DFT results

Experimentally, unstrained B (R-3m) has a volume of 7.32 Å³/atom (diffraction). DFT (LDA) predicts that alpha-B (R-3m) (-2.4% biaxial strain in the (0001) plane) has a volume of 6.7 Å³ per atom. DFT-PBEsol gives MgZn2O3 (Imm2, no. 44) an energy relative to the P-3m1 structure of -27.33 meV/atom. DFT-r2SCAN gives HfGe5N8 (F-43m, no. 216) a mean electronic relative permittivity of 6.907, a long-wavelength refractive index (mean over directions) of 2.628 and a birefringence (extraordinary less ordinary index) of 0.000. DFT-PBEsol gives LaScNb2O8 (I-4, no. 82) (remark: without LO-TO splitting) a top optical phonon of 782 cm⁻¹. DFT-PBEsol predicts that BaEuRu2Ir2Ge4 (C222, no. 21) has a density of states within about 0.4 eV of the Fermi level of 1.011 states/eV per atom, a spin polarisation near the Fermi level of 60.82 %, a shear modulus (Hill average) of 65.04 GPa, a Young's modulus (Hill average) of 161.2 GPa, a highest zone-centre vibration of the computed cell of 272.3 cm⁻¹ and a largest spin moment on one atom of 6.730 μB. optB86b-vdW gives VIrGe (F-43m, no. 216) an energy of formation of -0.43 eV per atom. DFT-HSE06 predicts that Ru3Si2 (P-3m1, no. 164) has a computed band gap of 0.00 eV. PET-MAD-S 1.6 (machine-learned potential) gives PtGeTe (Pmn2_1, no. 31) an energy of formation of -0.49 eV per atom. In the lab, MgB2 (P6/mmm) shows a formation enthalpy of -51.5 kJ/mol (calorimetry). RPA@r²SCAN predicts that hexagonal magnesium diboride (remark: doubtful: it includes the strain energy of another functional's geometry) has an energy of formation of -0.18 eV per atom. OFR2 predicts that CrAl2 (P6/mmm) has a volume of 13.4 Å³ per atom. DFT-PBEsol predicts that YMoN3 (Pmc2_1, no. 26) has a volume of 12.7 Å³ per atom. DFT-HSE06 gives FeNi3B2 (Fmm2, no. 42) (remark: not the ground state) a net moment of 0.56 μB per atom. DFT-r2SCAN gives AlBN2 (R3m, no. 160) (pressure: 10 GPa) (remark: doubtful) a lattice thermal conductivity along the c axis at 300 K of 48.35 W/(m K). Experimentally, CoPt3 (Pm-3m) has a saturation moment per atom of 0.7 μB. DFT-r2SCAN gives L12-ordered CoPt3 a net moment of 0.77 μB per atom. Experimentally, Li3PO4 (Pnma) has a volume of 9.85 Å³/atom (diffraction). DFT (LDA) predicts that trilithium phosphate (Li3PO4) (I-42m, no. 121) has a volume of 9.2 Å³ per atom. DFT-PBEsol gives Cd3Ga3Sb3Se2S (Cm, no. 8) (remark: doubtful: it relaxed to a cell whose proportions differ from the given one's by over 8%) a transverse speed of sound in a polycrystal of 2.088 km/s and an elastic Debye temperature of 229.5 K. DFT-r2SCAN gives BaTi2P2 (I4/mmm, no. 139) a resistivity times mean free path, ρλ (along c) of 18.04 10⁻¹⁶ Ω m². rSCAN gives CsMg4Bi3 (P4/mmm, no. 123) a mean electron mass of 0.35 electron masses. DFT-PBEsol predicts that Pd7Ag (Fm-3m, no. 225) has an energy of formation of -0.01 eV per atom. DFT-PBEsol predicts that TiPtAu (P4/nmm) has an energy of formation of -0.75 eV per atom. DFT-HSE06 predicts that AlY2Sc (P4/mmm) has a volume of 26.7 Å³ per atom. Experiment gives GaSe (hexagonal, P63/mmc) at ambient pressure a density of 5.03 g/cm³. HSE06+D3 gives γ′-GaSe (R-3m) (at 1 GPa) a lattice constant a of 3.748 Å, a lattice constant c of 23.82 Å, a density of 5.111 g/cm³, a mean distance to the nearest neighbour of 2.441 Å, a shortest distance from Ga to its first shell of neighbours of 2.432 Å and a longest distance from Ga to its first shell of neighbours of 2.451 Å. Experiment gives unstrained SnS (herzenbergite, Pnma) a band gap of 1.1 eV (indirect). DFT-HSE06 gives tin(II) sulfide (SnS) (Pnma, no. 62) (ε_[001] = +1.2%, uniaxial) a computed band gap of 0.93 eV. DFT-r2SCAN predicts that Ta2TiSi3C6 (P3m1, no. 156) (+2.4% shear, axes [0001] and [11-20]) has a mean distance to the nearest neighbour of 1.954 Å, a shortest distance from Si to its first shell of neighbours of 1.919 Å and a longest distance from Si to its first shell of neighbours of 1.949 Å.